Simulation summary

Q: What does DFT-r2SCAN give for tetragonal NbW5V2 [I4/mmm]?
A: The average volume per atom is 15 Å³/atom.

Task: estimate the DFT-r2SCAN result for rhombohedral Zr2VAl3 [R-3m] (-2.4% axial strain in the [0001] direction).
Answer: mean transverse strain ε_trans 0.545 %

Q: What does SevenNet-0 (machine-learned potential) give for In4NAs3 [Amm2] (remark: without LO-TO splitting)?
A: The top zone-centre optical mode is 390 1/cm.

Q: What does SG4 give for VMnAl2 [F-43m]?
A: The average volume per atom is 13 Å³/atom.

Q: What does vdW-DF2 give for BaAlAuGa2 [Imm2]?
A: The E_f is -0.6 eV/atom.

Task: estimate the mBJ result for rhombohedral MgSe [R3m] (-0.8% axial strain in the [1-100] direction).
Answer: calculated minimum direct energy gap 4.075 eV
Measurements on unstrained MgSe (zinc blende, F-43m) find a band gap of 4.05 eV (300 K).

Q: What does DFT-PBEsol give for tetragonal Hf2Rh [I4/mcm]?
A: The average volume per atom is 19 Å³/atom.

Q: What does rVV10 give for rhombohedral GeBiTe3 [R-3] (+1.5% axial strain in the [1-100] direction)?
A: The lowest q = 0 optical phonon frequency ν_opt (minus sign if imaginary) is 27.82 1/cm.

Task: estimate the DFT-r2SCAN result for tetragonal Hf4ZnCu [P4/mmm].
Answer: calculated density 12.26 g cm⁻³, mean NN distance 2.863 Å, lattice parameter a 3.185 Å, c 11.26 Å and ⟨dNN⟩ (Zn site, 12-fold coordination) 2.987 Å

Task: estimate the DFT-HSE06 result for PbGe3 [R3m].
Answer: E_f 0.2 eV/atom

Task: estimate the DFT-HSE06 result for SrCaS4 [P2/c].
Answer: calculated density 2.848 g cm⁻³, mean NN distance 2.391 Å, lattice parameter a 8.719 Å, b 4.534 Å, c 8.580 Å and conventional-cell β 118.4 °

Q: What does vdW-DF3-opt1 give for orthorhombic LaGe5 [Immm]?
A: The average volume per atom is 21 Å³/atom.

Q: What does WC give for hexagonal SrIn2Ag3 [P6/mmm]?
A: The mean density of states in a window of roughly ±0.2 eV centred on EF is 0.454 states/eV per atom.

Task: estimate the DFT-PBEsol result for monoclinic NaMg2InSeS3 [Cm].
Answer: average high-frequency dielectric constant 4.580 and orientationally averaged refractive index in the long-wavelength limit 2.140

Q: What does DFT-HSE06 give for tetragonal Ba3CaTe4 [P4/mmm]?
A: The calculated minimum direct energy gap is 2.246 eV.

Task: estimate the PET-OMAD-S (machine-learned potential) result for Zn2SiO4-II (under an applied pressure of 9 GPa).
Answer: average volume per atom 11 Å³/atom
Measurements on Zn2SiO4 (R-3) at ambient pressure find a volume of 12.52 Å³/atom (diffraction).